C12H14Cl2N2Pd (P-1): calculated and measured properties

Volume. In the lab it is 10.49 Å³/atom (100 K, diffraction). Calculations give 10.07 Å³/atom with r2SCAN+rVV10.